Computed values

Within r2SCAN, the V_Ga⁰ defect in tetragonal GaPdRhTi (I4̄m2) (32-atom cell) (remark: doubtful: the average over energy may be far from the value at the Fermi level itself, and can even change the other way) is found to have a DOS near EF (about ±0.4 eV) of 0.430 states/eV per atom.

In the lab, bulk Li3O4Ta (alloy, Fm-3m) shows a smallest direct gap of 4.95 eV (diffuse reflectance). Within HSE06, the (010) surface of monoclinic Li₃O₄Ta (C2/m) (4.6 Å film) is found to have a computed lowest direct band-gap energy E_dir of 2.567 eV.